Pb2Hg2SSe3 (P3m1) was studied in HSE, where its calculated direct band gap equals 1.077 eV and its directional harmonic mean hole mass ⟨1/mh*⟩⁻¹ equals 0.559 m_e.

Within r²SCAN+SOC, AuSi4P2 (C2/m) is found to have a calculated energy gap of 0.00 eV.

Within GGA-PBEsol, a two-dimensional crystal of SnGeS2Se2 is found to have a conduction band minimum below the vacuum level of 5.62 eV.

titanium digermanide (I4/mmm) (in the unit cell of MoGe2) was studied in WC, where its average DOS within approximately ±0.2 eV of the Fermi level equals 0.873 states/eV per atom and its ⟨vF⟩ equals 4.357 10⁵ m/s.

Within AM05, CaPdPtGe2 (I-4m2) is found to have a calculated energy gap of 0.00 eV.

Sc4TaCd5 (P4/mmm) was studied in HSE (remark: without LO-TO splitting), where its top zone-centre optical mode equals 201 cm⁻¹.

HfZr6N7 (R-3m) (at 3 GPa) was studied in r²SCAN, where its calculated energy gap equals 0.00 eV.

Within r²SCAN+D3(BJ), C2HgN2O2 (Cmce) is found to have a volume per atom of 15.0 A^3/atom.

Within PBEsol+DMFT, Ba2TiTaO6 (Fm-3m) (at 1.5 GPa) is found to have a largest paramagnetic-state d-shell local moment at long times of 0.353 μ_B, a maximum instantaneous local moment of a d shell of 1.306 μ_B and a ratio of the quasiparticle effective mass to the band mass of 1.552.

InAlS3 (P63/mmc) was studied in GGA-PBEsol, where its θD^el equals 354.3 K.

In2Ga3P5 (Imm2) (+1.6% biaxial strain in the (100) plane) was studied in HSE, where its calculated energy gap equals 1.62 eV. In experiments on Ga0.6In0.4P (alloy, F-43m), the optical gap is 1.85 eV (approximate, 3.5-4 nm film made by ion implantation on GaP(111), optical absorption).

Within r²SCAN, In2PbMgCl6 (R-3) is found to have a formation energy from the elements of -1.41 eV atom⁻¹.

Hf8Ni4As3P (Cm) was studied in r²SCAN, where its volume per atom equals 16.8 A^3/atom.

Within DFT-LDA, CH3Cl (Cmc21) is found to have a calculated energy gap of 5.33 eV.

Within r²SCAN, Mg3LiCu2 (P4/mmm) is found to have an average DOS within approximately ±0.2 eV of the Fermi level of 0.329 states/eV per atom.

SrTaNO2 (Pmc21) (+2% uniaxial strain along [010]) was studied in r²SCAN, where its calculated direct band gap equals 1.706 eV. In experiments on unstrained SrTaNO2 (alloy, I4/mcm), the band gap is 2.11 eV.

Within SOGGA, CdCoO2 (P4/nmm) (remark: not the ground state) is found to have a lowest zone-center optical phonon frequency (negative if imaginary) of -189.7 cm⁻¹.

Within SevenNet-l3i5 (machine-learned potential), LiYbCd (P-6m2) (-4.5% uniaxial strain along [11-20]) is found to have a ΔE vs. the undeformed cell of 5.841 meV/atom and an axial stress under uniaxial loading (tensile positive) of -1.444 GPa.

Within GGA-PBEsol, Ti5Al3 (Cmmm) is found to have a lowest zone-center optical phonon frequency (negative if imaginary) of 96.91 cm⁻¹.

Fe2Ni3Ge (P-3m1) (P = 4.5 GPa) was studied in PBEsol+DMFT, where its calculated energy gap equals 0.00 eV.

Ru7Pt (Fmm2) (-1% uniaxial deformation along [010]) was studied in WC, where its average DOS within approximately ±0.2 eV of the Fermi level equals 0.876 states/eV per atom.

AgGaS2 (P3m1) (+3% uniaxial strain along [11-20]) was studied in r²SCAN, where its volume per atom equals 19.1 A^3/atom. In experiments on unstrained AgGaS2 (I-42d), the volume is 21.30 Å³/atom (diffraction).

C18H10O2 (P21/c) was studied in r²SCAN+D4, where its volume per atom equals 9.9 A^3/atom.

Within GGA-PBEsol, palladium diselenide (C2/m) is found to have a volume per atom of 19.2 A^3/atom. Experiment gives PdSe2 (Pbca) a volume of 21.20 Å³/atom (diffraction).

Within r²SCAN+D3(BJ), PtNb2Se6 (C2/m) (P = 1 GPa) is found to have an average DOS within approximately ±0.2 eV of the Fermi level of 0.174 states/eV per atom.

PbMg2S3 (P3m1) was studied in r²SCAN, where its formation energy from the elements equals -1.21 eV atom⁻¹.

Within DSH, C22H12N2O2S (P-1) (P = 3 GPa) is found to have a calculated direct band gap of 1.949 eV.

SnPt3Se8 (C2/m) (under +2.25% shear between [010] and [100]) was studied in rev-vdW-DF2 (remark: doubtful: it relaxed to a cell whose proportions differ from the given one's by over 8%), where its average DOS within approximately ±0.4 eV of the Fermi level equals 0.236 states/eV per atom, its ΔE vs. the undeformed cell equals 0.835 meV/atom and its shear stress equals 0.535 GPa.

Within GGA-PBEsol, Sc2FeCo3 (R-3m) (biaxially strained by +1.6% in the (0001) plane) is found to have a ΔE vs. the undeformed cell of 4.110 meV/atom and a mean biaxial stress (tension positive) of 3.559 GPa.

Within r²SCAN, MoPtB2 (Pnma) (in the unit cell of MoNiB2) is found to have a nearest-neighbor distance averaged over all atoms of 1.909 angstrom and a mean bond length between the Pt site and its 5 nearest neighbours of 2.152 angstrom.

HfAuMn (I4mm) was studied in r²SCAN (remark: not the ground state), where its average DOS within approximately ±0.4 eV of the Fermi level equals 0.498 states/eV per atom, its Hill shear modulus equals 55.42 GPa, its aggregate Young's modulus Y (VRH) equals 145.8 GPa, its ω_max(Γ) of the simulation cell equals 205.8 cm⁻¹, its maximum spin magnetic moment on a single atom equals 3.823 μ_B and its Poisson's ratio from the Hill-averaged bulk and shear moduli equals 0.315.

Within GGA-PBEsol, VAu (P4/mmm) (-1.5% uniaxial deformation along [001]) is found to have an average DOS within approximately ±0.2 eV of the Fermi level of 1.301 states/eV per atom, a ⟨vF⟩ of 3.372 10⁵ m/s, a ΔE vs. the undeformed cell of 1.431 meV/atom and an axial stress under uniaxial loading (tensile positive) of -1.720 GPa.